Compound  Symmetry  System  Functional  Result  experimental value
dicopper antimonide  No. 129  (100) surface, slab thickness = 7.9 Å  PET-MAD-S 1.6 (machine-learned potential)  surface energy 0.9 J/m^2  -
In  R-3m  (0001) surface, 22.7 Å film  DFT-PBE  average nearest-neighbour interatomic distance 3.353 angstrom; distance between the top and bottom atomic planes of the slab 19.77 angstrom; minimum nearest-neighbour distance 3.353 angstrom  -
hafnium disulfide  No. 29  -  PET-OMat-S (machine-learned potential)  V/N 20 Å^3/atom  -
hexagonal delafossite copper scandium oxide  -  -  DFT-PBE  lattice constant a 3.249 angstrom; unit-cell edge length c 11.46 angstrom; volumetric mass density 4.452 g/cm^3; average nearest-neighbour interatomic distance 1.917 angstrom; minimum nearest-neighbour distance 1.845 angstrom  a = 3.219, c = 11.404 Å (300 K, diffraction)